Computed values

Calculations on Na2Cu2SeTe (space group P-6m2) with PET-MAD-S 1.6 (machine-learned potential) yield a volume of 22 Å³/atom.

With r²SCAN, we obtain for Li4SrAs2 (space group R-3m) a formation energy of -1.0 eV/atom.

Calculations on MnRh2Si (space group Fm-3m) with r²SCAN yield a density of states within about 0.2 eV of the Fermi level of 0.276 states/eV per atom, a mean Fermi velocity of 5.813 10⁵ m/s, a spin polarisation near the Fermi level of 73.18 % and a largest spin moment on one atom of 3.902 μB.

With SCAN, we obtain for LuNi2B2C (space group I4/mmm) a calculated band gap of 0.0 eV. In experiments on it, the band gap is 0 eV (a metal, no gap).

Calculations on Ga3AlP2As2 (space group P3m1) (uniaxial strain ε = +1.6% along [1-100]) with r²SCAN (remark: doubtful) yield a mean electronic relative permittivity of 9.546 and a long-wavelength refractive index (mean over directions) of 3.090.

With SCAN, we obtain for TaMn2 (space group I4/mmm) a volume of 13 Å³/atom. As measured, TaMn2 (P63/mmc) has a volume of 13.26 Å³/atom (diffraction).

With r²SCAN, we obtain for Ru7Rh (space group Fmm2) a density of states within about 0.2 eV of the Fermi level of 0.792 states/eV per atom.

Calculations on MgSnZn2Te4 (space group C2/m) with r²SCAN yield a volume of 26 Å³/atom.